When GaAg2PdY4 (R-3m) is calculated with DFT-r2SCAN, the formation energy per atom is -0.58 eV/atom.

When RuSrP2O8 (C2/m) is calculated with DFT-PBEsol, the formation energy per atom is -2.19 eV/atom.

When SrCaRu2Pb4O12 (P-1) is calculated with AM05 (remark: doubtful: it includes the strain energy of another functional's geometry), the formation energy per atom is -1.45 eV/atom.

When ZrHfCSb (P-3m1) is calculated with MACE-MPA-0 (machine-learned potential), the formation energy per atom is -0.82 eV/atom.

When La2Rh2Pd (P4/mbm) is calculated with SevenNet-l3i5 (machine-learned potential), the formation energy per atom is -0.72 eV/atom.

When MnBaF4 (Cmc21) is calculated with DFT-r2SCAN (remark: not the ground state), the formation energy per atom is -3.55 eV/atom.

When a two-dimensional (2D) nanosheet of BiSb5SeTe8 (Cm) (1L) is calculated with r2SCAN+rVV10 (remark: doubtful: it includes the strain energy of another functional's geometry), the formation energy per atom is -0.11 eV/atom.

We ran DFT-r2SCAN on Ru7MnTa4Hf4 (P-43m) and found that its formation energy per atom is -0.55 eV/atom.

When Tl2Li4ICl5 (I-42m) is calculated with DFT-HSE06, the formation energy per atom is -1.54 eV/atom.

We ran DFT (LDA) on a two-dimensional (2D) nanosheet of Pt3MgO8 (R-3m) (1L) and found that its formation energy per atom is -1.00 eV/atom.

We ran DFT-HSE06 on Bi2AcLi2K (P-3m1) and found that its formation energy per atom is -0.83 eV/atom.

When AlKFr2Cl6 (Fm-3m) is calculated with DFT-PBEsol, the formation energy per atom is -1.88 eV/atom.

We ran r2SCAN+D3(BJ) on Ga2ZnPdSr (I-4m2) and found that its formation energy per atom is -0.56 eV/atom.

We ran DFT-r2SCAN on Zr3Nb2HfGeSi2 (Amm2) and found that its formation energy per atom is -0.59 eV/atom.

When Cd2Mg2Se3Te (R3m) is calculated with BEEF-vdW (remark: doubtful: it includes the strain energy of another functional's geometry), the formation energy per atom is -0.86 eV/atom.

We ran mBEEF on Mg2Si (P4/nmm) (remark: doubtful: it includes the strain energy of another functional's geometry) and found that its formation energy per atom is -0.06 eV/atom. Experimentally, Mg2Si (Fm-3m) has a formation enthalpy of -67 kJ/mol.